We ran r²SCAN on Ti2Ag3Al3 in Pmmm and found that its enthalpy of formation is -0.16 eV/atom.
We ran r²SCAN on inverse perovskite Sr3GeO in No. 62 (+1.5% biaxial strain in the (001) plane) and found that its conduction-band effective mass is 0.21 m0.
When Ga2Al4P3As3 in Cm is calculated with HSE06, the theoretical minimum vertical band gap is 2.193 eV.
When rhombohedral aluminum carbide (+3.6% shear strain between [1-100] and [11-20]) is calculated with rMGGAC, the direction-averaged hole mass mh (harmonic mean) is 0.739 m0.
When NiAgBr6 in C2/m (on the lattice of PdAgBr6) is calculated with rev-vdW-DF2, the DOS within ~0.2 eV of EF is 0.580 states/eV per atom.
We ran r²SCAN on Ti4IrZn3 in Pmmm (remark: doubtful: it relaxed to a cell whose proportions differ from the given one's by over 8%) and found that its frequency of the lowest Γ-point optical mode (negative values denote imaginary frequencies) is 65.86 cm-1.
When TiCu3 in Pm-3m is calculated with GGA-PBEsol, the DOS within ~0.2 eV of EF is 1.445 states/eV per atom, the average vF is 2.258 10⁵ m/s, the spin polarization P close to the Fermi level is 27.24 %, the Voigt–Reuss–Hill shear modulus is 34.48 GPa, the Young's modulus (Voigt–Reuss–Hill average) is 95.79 GPa and the elastic tensor component C12 is 135.3 GPa.
When VFe in No. 129 is calculated with RPA@PBEsol (remark: doubtful: it includes the strain energy of another functional's geometry), the enthalpy of formation is -0.14 eV/atom.
We ran GGA-PBEsol on Hf4ZnGaN2 in No. 187 and found that its enthalpy of formation is -1.18 eV/atom.
When Zr4Li in No. 12 is calculated with r²SCAN, the enthalpy of formation is 0.13 eV/atom.
When Ag3SH2 in Immm is calculated with GGA-PBEsol, the DOS within ~0.2 eV of EF is 0.133 states/eV per atom.
We ran mTASK on wolframite-type magnesium tungstate in No. 13 (+1% biaxial strain in the (001) plane, other dimensions held) (remark: doubtful) and found that its direction-averaged hole mass mh (harmonic mean) is 2.609 m0.
We ran GGA-PBEsol on MgCd3SeTe3 in No. 160 and found that its elastic tensor component C13 is 28.14 GPa, its elastic tensor component C33 is 67.16 GPa, its elastic tensor component C44 is 12.26 GPa, its ν_VRH is 0.347, its longitudinal wave speed cL in a polycrystal is 3.388 km s⁻¹ and its transverse acoustic velocity vT in polycrystalline form is 1.638 km s⁻¹.
When Au3Ag in No. 139 is calculated with r²SCAN, the K0 is 140 GPa.
We ran GGA-PBEsol on uranium diantimonide (USb2) in No. 62 and found that its cell volume per atom is 26.0 Å^3/atom. Measurements on USb2 (P4/nmm) find a volume of 26.59 Å³/atom (diffraction).
When MgHg5SeTe5 in No. 156 (-0.75% uniaxial strain along [1-100]) is calculated with r²SCAN, the index of refraction at 193 nm is 1.707 and the absorption index k at 193 nm is 2.110.